1. pyrite-type S2Zn: SCAN heat of formation -0.48 eV/atom
2. Ba2CuO6Te (C2/m, no. 12): RPBE (remark: it relaxed far from the starting structure) m_spin(Cu) 0.54 Bohr magnetons
3. CsCl-type AlSc: LAK a-axis lattice constant 3.382 Å [experiment: a = 3.388 Å]
4. LiAlO2 (P41212): r2SCAN0 a-axis lattice constant 5.131 Å, unit cell dimension c 6.204 Å [experiment: a = 5.169, c = 6.267 Å (γ)]
5. PbF2 (Fm-3m): AM05 volume 17.4 A^3/atom [experiment: volume 17.46 Å³/atom (diffraction)]
6. Y3Fe5O12 (Ia-3d): RPBE magnetization M 0.25 μB/atom [experiment: saturation moment per atom 0.248 μB (garnet, 0 K)]
7. filled skutterudite Fe4P12Pr: B3LYP bulk modulus 140 GPa
8. CGeV2 MAX phase: r2SCAN elastic stiffness constant C33 303 GPa, elastic stiffness constant C44 163 GPa, elastic stiffness constant C66 84.6 GPa
9. PbSe2Ta (P-6m2, no. 187): OFR2 compressional wave velocity vp 3.24 km s⁻¹, transverse sound velocity vt 1.54 km s⁻¹, Debye temperature TD 157 K [experiment: Debye temperature 145 K (single crystal, calorimetric, low-temperature heat capacity)]
10. C15 Laves phase CeIr2: HSE06 heat of formation -0.84 eV/atom
11. FeSi-type MnSi, using the r²SCAN-relaxed structure: RPA (remark: from α-Mn) heat of formation -0.39 eV/atom [experiment: formation enthalpy -58.62 kJ/mol, or -0.30375 eV/atom]
12. Fe2BP3O12 (P63/m): HSEsol heat of formation -2.29 eV/atom
13. Er-211 (BaCuEr2O5): PBEsol static dielectric constant κ 20.4 [experiment: static permittivity 13.5 (ceramic, microwave frequency)]
14. chalcopyrite LiGaTe2 (I-42d), on the r2SCAN+rVV10 structure: G₀W₀@HSE06 theoretical energy gap 3.10 eV [experiment: band gap 2.41 eV (chalcopyrite, single crystal, 298 K)]
15. calcium ferrite-type In2O4Sr: r2SCAN+rVV10 a-axis lattice constant 9.809 Å, lattice constant b 3.267 Å, unit cell dimension c 11.494 Å [experiment: a = 9.809, b = 3.265, c = 11.449 Å (diffraction, on the paper's own axes)]
16. Pb2O3 (P21/c): r2SCAN0 a-axis lattice constant 7.556 Å, lattice constant b 5.610 Å, unit cell dimension c 7.832 Å, β 113.10 °
17. Ni2HfGa (Fm-3m): optB88-vdW heat of formation -0.55 eV/atom
18. tetragonal F2Mg: OFR2 (remark: without LO-TO splitting) highest-frequency Γ mode without LO–TO splitting 517 cm-1 [experiment: highest zone-centre phonon 515 cm⁻¹ (polarized Raman scattering at room temperature)]
19. mixed-valence perovskite AuCl3Cs: PBE+D3 a-axis lattice constant 7.427 Å, unit cell dimension c 10.955 Å [experiment: a = 7.495, c = 10.88 Å (tetragonal distorted perovskite, powder X-ray diffraction)]
20. ZrGeO4 (I41/a): PBEsol a-axis lattice constant 4.867 Å, unit cell dimension c 10.537 Å [experiment: a = 4.87, c = 10.57 Å (scheelite type)]
21. AgNbO3 (Pbcm, no. 57): r2SCAN volume 12.2 A^3/atom [experiment: volume 12.15 Å³/atom (292 K, diffraction)]
22. hexagonal O10P4: r2SCAN+rVV10 atomisation energy per atom 5.15 eV/atom [experiment: cohesive energy 4.9512 eV per atom (hexagonal, 0 K)]
23. Cs2Ge3Se8Zn (P2_12_12_1, no. 19): optB88-vdW heat of formation -0.67 eV/atom
24. TbScO3 (Pnma): B3LYP volume 12.6 A^3/atom [experiment: volume 12.39 Å³/atom (diffraction)]
25. BaO4S (Pnma, no. 62): PBE+D3 optical dielectric constant 2.86
26. rock-salt LiCl (Fm-3m): PBEsol (remark: without LO-TO splitting) highest-frequency Γ mode without LO–TO splitting 206 cm-1 [experiment: LiCl (Fm-3m): highest zone-centre phonon 201 cm⁻¹ (film, far-infrared transmission)]
27. Na2O2 (P-62m, no. 189): PBE volume 12.8 A^3/atom [experiment: volume 12.40 Å³/atom (diffraction)]
28. FeAl2O4 (Fd-3m): BLYP a-axis lattice constant 8.272 Å [experiment: a = 8.132 Å (polycrystal, 295 K, powder XRD)]
29. layered LiO2V: PBE0 a-axis lattice constant 2.917 Å, unit cell dimension c 14.513 Å [experiment: a = 2.83, c = 14.87 Å (298 K)]
30. CsCl-type IrZr: vdW-DF2 heat of formation -0.90 eV/atom
31. InNaO2 (R-3m, no. 166): optB88-vdW theoretical Eg^dir 2.10 eV [experiment: band gap 3.85 eV (powder, diffuse reflectance)]
32. F5Nb (C2/m, no. 12): HSE06+D3 volume 14.5 A^3/atom [experiment: volume 14.72 Å³/atom (diffraction)]